{"formula": "tetragonal Cd3AgPd3Co", "sg": "P4mm", "xc": "PET-OMat-S (machine-learned potential)", "volume per atom [Å^3/atom]": 17.1}
{"formula": "monoclinic Zn3MgO4", "sg": "Cm", "xc": "SevenNet-0 (machine-learned potential)", "volume per atom [Å^3/atom]": 12.4}
{"formula": "rhombohedral Ca2N", "sg": "R-3m", "xc": "LDA", "volume per atom [Å^3/atom]": 22.3, "experimental value": "volume = 24.02 Å³/atom (298 K, diffraction)"}
{"formula": "monoclinic HfSSe", "sg": "P2/m", "xc": "PET-MAD-S 1.6+D3(BJ) (machine-learned potential)", "volume per atom [Å^3/atom]": 23.9}
{"formula": "cubic Na4RbK3S4", "sg": "P-43m", "xc": "PET-OMat-S (machine-learned potential)", "volume per atom [Å^3/atom]": 30.4}
{"formula": "orthorhombic SnGeTi2O8", "sg": "Pmmm", "case": "under uniaxial strain of -0.8% in the [001] direction", "xc": "MACE-MPA-0 (machine-learned potential)", "volume per atom [Å^3/atom]": 10.9}
{"formula": "tetragonal Ti2Y2O5S2", "sg": "I4/mmm", "case": "pressure: 12 GPa", "xc": "PBEsol", "volume per atom [Å^3/atom]": 13.6}
{"formula": "In5Al2GaSe8", "sg": "C2", "xc": "PET-OMat-S (machine-learned potential)", "volume per atom [Å^3/atom]": 27.7}
{"formula": "hexagonal SiGe", "sg": "P63/mmc", "xc": "PBEsol", "volume per atom [Å^3/atom]": 17.6}
{"formula": "monoclinic GeSi2N4", "sg": "P21/m", "xc": "PET-OMAD-S (machine-learned potential)", "volume per atom [Å^3/atom]": 11.1}
{"formula": "rhombohedral ZnPbTe2", "sg": "R-3m", "case": "pressure: 1 GPa", "xc": "PET-OMat-S (machine-learned potential)", "volume per atom [Å^3/atom]": 28.7}
{"formula": "monoclinic In3AlN4", "sg": "Cm", "xc": "PET-MAD-S 1.6 (machine-learned potential)", "volume per atom [Å^3/atom]": 14.1}
{"formula": "α-Ti", "sg": "P63/mmc", "xc": "SevenNet-l3i5 (machine-learned potential)", "volume per atom [Å^3/atom]": 17.4, "experimental value": "volume = 17.64 Å³/atom (diffraction)"}
{"formula": "orthorhombic Nb6W", "sg": "Fmmm", "xc": "PBEsol", "volume per atom [Å^3/atom]": 17.1}
{"formula": "AlN", "case": "under uniaxial strain of -1.6% in the [11-20] direction", "xc": "PBEsol", "volume per atom [Å^3/atom]": 10.4, "experimental value": "unstrained AlN (P63mc): volume = 10.43 Å³/atom (diffraction)"}
{"formula": "InCuP2O6", "sg": "C2", "xc": "MACE-MPA-0+D3(BJ) (machine-learned potential)", "volume per atom [Å^3/atom]": 13.2}
{"formula": "TiSi2O6", "sg": "C2", "case": "-1.6% biaxial strain in the (001) plane", "xc": "PBEsol", "volume per atom [Å^3/atom]": 14.3}
{"formula": "TiN", "xc": "PBEsol", "volume per atom [Å^3/atom]": 9.3, "experimental value": "volume = 9.49 Å³/atom (diffraction)"}
{"formula": "Li3Zn", "sg": "Fm-3m", "xc": "LDA", "volume per atom [Å^3/atom]": 14.6}
{"formula": "cubic double perovskite InAgCs2I6", "xc": "PBE+D3(BJ)", "volume per atom [Å^3/atom]": 41.6}
{"formula": "Mg2ZrGeO6", "sg": "Pmm2", "xc": "MACE-MPA-0+D3(BJ) (machine-learned potential)", "volume per atom [Å^3/atom]": 13.0}
{"formula": "tetragonal PbMgF6", "sg": "P4/mmm", "case": "pressure: 1.5 GPa", "xc": "PBEsol", "volume per atom [Å^3/atom]": 17.5, "experimental value": "PbMgF6 (R-3) at ambient pressure: volume = 13.88 Å³/atom (diffraction)"}
{"formula": "half-Heusler ZnLiP", "case": "+1% (001) biaxial strain", "xc": "PET-OMAD-S (machine-learned potential)", "volume per atom [Å^3/atom]": 15.4, "experimental value": "unstrained ZnLiP (F-43m): volume = 16.08 Å³/atom (diffraction)"}
{"formula": "rhombohedral AlSbFe2O6", "sg": "R3", "xc": "PBEsol", "volume per atom [Å^3/atom]": 10.5}